{"compound": "NaSbZn", "space_group": "P4/nmm", "system": "(001) biaxial strain, ε = -1.5%", "method": "r2SCAN", "volume [Å³ per atom]": 23.8, "experiment": "unstrained NaSbZn (P4/nmm): volume = 24.61 Å³/atom (diffraction)"}
{"compound": "Cu3Mg", "space_group": "Pm-3m", "method": "HSE03", "volume [Å³ per atom]": 13.5}
{"compound": "NiPt2Si3", "space_group": "R3m", "system": "(11-20) biaxial strain, ε = -3%", "method": "PBEsol", "volume [Å³ per atom]": 15.0}
{"compound": "C2N5Nb6Ti", "space_group": "Imm2", "method": "r2SCAN", "volume [Å³ per atom]": 10.7}
{"compound": "Au", "space_group": "Fm-3m", "system": "-1.5% biaxial strain in the (111) plane", "method": "r2SCAN", "volume [Å³ per atom]": 17.5, "experiment": "unstrained Au (Fm-3m): volume = 16.96 Å³/atom (diffraction)"}
{"compound": "Mg4PdAu2", "space_group": "R-3m", "method": "HSE06", "volume [Å³ per atom]": 18.8}
{"compound": "AuCs5O2Se", "space_group": "P4/mmm", "method": "r2SCAN", "volume [Å³ per atom]": 37.8}
{"compound": "Co4FeGa3", "space_group": "R-3m", "system": "(0001) biaxial strain, ε = -3%", "method": "PBEsol", "volume [Å³ per atom]": 10.9}
{"compound": "BaSn", "space_group": "P6_3/mmc", "method": "r2SCAN", "volume [Å³ per atom]": 43.5, "experiment": "BaSn (Cmcm): volume = 38.53 Å³/atom (diffraction)"}
{"compound": "C10F8", "space_group": "P2_1/c", "system": "at a pressure of 0.5 GPa", "method": "r2SCAN+D3(BJ)", "volume [Å³ per atom]": 11.5, "experiment": "C10F8 (P21/c) at ambient pressure: volume = 11.76 Å³/atom (100 K, diffraction)"}
{"compound": "tetragonal O4PbW", "system": "-0.5% [001] uniaxial strain", "method": "r2SCAN", "volume [Å³ per atom]": 15.1, "experiment": "unstrained O4PbW (I41/a): volume = 14.89 Å³/atom (diffraction)"}
{"compound": "HfSiTe", "space_group": "P4/nmm", "method": "r2SCAN", "volume [Å³ per atom]": 22.8, "experiment": "volume = 21.84 Å³/atom (diffraction)"}
{"compound": "CdCu2GeSe2Te2", "space_group": "C2", "system": "(010) biaxial strain, ε = -0.8%", "method": "HSE06", "volume [Å³ per atom]": 25.8}
{"compound": "AlAsGa3Sb3", "space_group": "P3m1", "method": "PET-OMat-S (machine-learned potential)", "volume [Å³ per atom]": 28.6}
{"compound": "Zn6NAsBi2", "space_group": "Fm-3m", "method": "PBEsol", "volume [Å³ per atom]": 18.6}
{"compound": "AsBiCd2Rb2", "space_group": "P4mm", "method": "r2SCAN", "volume [Å³ per atom]": 32.9}